Computed values

Compound; Space group; Functional; Cell volume per atom [Å³/atom]; experiment
Al2As3B; Imm2, No. 44; optPBE-vdW; 20.3; -
Cl6CsRbSr2; Cmmm, No. 65; PBEsol+D3(BJ); 32.1; -
Se6Sn2Zr; R-3, No. 148; r2SCAN+D3(BJ); 26.5; -
Ni2VZn; Cmmm, No. 65; DFT-PBEsol; 11.5; -
Al2Te5; Cmc21; r2SCAN+rVV10; 33.0; -
Cd3MgS2Se2; R3m, No. 160; MACE-MPA-0 (machine-learned potential); 27.4; -
AsGa3InPSb2; I2_12_12_1, No. 24; DFT-PBEsol; 26.2; -
L12 Cu3Pd; -; DFT-PBEsol; 12.2; volume = 12.56 Å³/atom (diffraction)
AcSe2Tl; R-3m, No. 166; MACE-MPA-0 (machine-learned potential); 35.2; -
AuBaGa; P2_13, No. 198; DFT-r2SCAN; 28.2; -
BaInSrZn6; P3m1, No. 156; DFT-HSE06; 22.9; -
Ni4AgAuSn8; C2/m; MACE-MPA-0 (machine-learned potential); 20.5; -
ordered PbS0.2Te0.8; C2/m, No. 12; PET-MAD-S 1.6 (machine-learned potential); 33.3; -
Pb3SSeTe; C2, No. 5; DFT-PBEsol; 29.0; -
CdMg2Se4Zn; Cm, No. 8; MACE-MPA-0 (machine-learned potential); 27.0; -
C3Hf2V; I4/mmm, No. 139; SevenNet-0 (machine-learned potential); 11.5; -
Fe5Sc; P6/mmm, No. 191; MACE-MPA-0 (machine-learned potential); 13.6; -
CoCu3Ni3; Imm2, No. 44; PET-OMat-S (machine-learned potential); 11.2; -
Fe2NiPt2Si2; Cm, No. 8; DFT-PBEsol; 12.4; -
S3Sc2Y; P-3m1, No. 164; DFT-PBEsol; 18.1; -
ordered Cd0.75Hg0.25S; Pmn2_1, No. 31; DFT-r2SCAN; 25.6; -
Y2OsNiGe4; Pm; DFT-PBEsol; 18.2; -
AgTe2Zn; I-42d, No. 122; DFT-r2SCAN; 29.7; -
Cu6NiPt; C2/m, No. 12; EAM (force field); 11.6; -